Within r²SCAN, Zn2Au9Sc3 (space group Immm) is found to have an absorption of a small sphere in water (400 to 700 nm) of 21 μm²/μm³ and an absorption of a small sphere in water (700 to 1350 nm) of 4.6 μm²/μm³.
UBa2O3N (space group Immm) was studied in r²SCAN, where its volume equals 18.5 Å³/atom.
Within r2SCAN+rVV10, Y6GaTe3Se2 (space group C2/m) is found to have a mean Bader charge (Y) of 1.67 e, a mean Bader charge (Ga) of -2.34 e, a mean Bader charge (Te) of -1.47 e and a mean Bader charge (Se) of -1.63 e.
Within r²SCAN, Ta4LaO12 (space group Im-3m) is found to have a Curie temperature of 36 K, a mean field temperature of 64 K, a Curie Weiss temperature of 64 K and a magnon bandwidth of 617 meV.
NpNa2Cl6 (space group P42/mnm) was studied in r2SCAN+rVV10, where its electron mass (in the ab plane) equals 23 m_e.
Cu2ScP2 (space group P-3m1) was studied in r²SCAN, where its permittivity at 633 nm (ε1) equals 4.1 and its permittivity at 633 nm (ε2) equals 9.1.
Within r²SCAN, RhBiSbO6 (space group P-31c) is found to have a mean Bader charge (Bi) of 2.13 e, a mean Bader charge (Rh) of 1.62 e, a mean Bader charge (Sb) of 3.01 e and a mean Bader charge (O) of -1.13 e.
Within r²SCAN, Sn2ClF3 (space group P213) is found to have a volume of 20.0 Å³/atom. Measurements on Sn2ClF3 (P212121) find a volume of 20.39 Å³/atom (diffraction).
Within r²SCAN, Sn4CuNi3Ca2 (space group P-4m2) is found to have a field gradient Vzz (Ca) of 0.76 ×10²¹ V/m², a field gradient's asymmetry (Ca) of 0.38, a quadrupole coupling size (Ca) of 0.754 MHz, a highest NQR line (Ca) of 0.159 MHz, a field gradient Vzz (Cu) of 1.14 ×10²¹ V/m² and a field gradient's asymmetry (Cu) of 0.00.
Au5As (space group P4/mmm) was studied in r²SCAN, where its interband ε2 (0.5 eV) equals 34, its interband ε2 (0.75 eV) equals 59, its interband ε2 (1 eV) equals 58, its interband ε2 (1.25 eV) equals 32, its interband ε2 (1.5 eV) equals 24 and its interband ε2 (2 eV) equals 11.
Within r2SCAN+U, Fe2P2O7 (space group P21/c) is found to have a volume of 11.3 Å³/atom. Experimentally, it has a volume of 11.11 Å³/atom (298 K, diffraction).
Within r2SCAN shifted to the HSE06 gap, Re2La3O10 (space group C2/m) is found to have a refractive index at long wavelengths of 2.54, an electronic permittivity of 6.47, a refractive index at 589 nm of 2.10, a birefringence at long wavelengths of 0.424, a birefringence at 589 nm of 0.458 and an onset of direct absorption at 1 per μm of 1.42 eV.
MgY4S7 (space group Cm) was studied in r²SCAN, where its calculated band gap equals 1.35 eV.
Within r2SCAN+rVV10 shifted to the HSE06 gap, PuKS2 (space group R-3m) is found to have a refractive index at long wavelengths of 2.24, an electronic permittivity of 5.03, a refractive index at 589 nm of 2.47, a birefringence at long wavelengths of 0.300, a birefringence at 589 nm of 0.534 and an onset of direct absorption at 1 per μm of 2.32 eV.
AlFeMg30O32 (space group P4/mmm) was studied in r2SCAN+U, where its field gradient Vzz (Fe) equals -7.67 ×10²¹ V/m², its field gradient's asymmetry (Fe) equals 0.58, its field gradient Vzz (Al) equals -3.01 ×10²¹ V/m², its field gradient's asymmetry (Al) equals 0.00, its quadrupole coupling size (Al) equals 10.7 MHz and its highest NQR line (Al) equals 3.20 MHz.
Within r²SCAN, MnW5Ta6 (space group Immm) is found to have a hydrostatic bulk modulus of 197 GPa.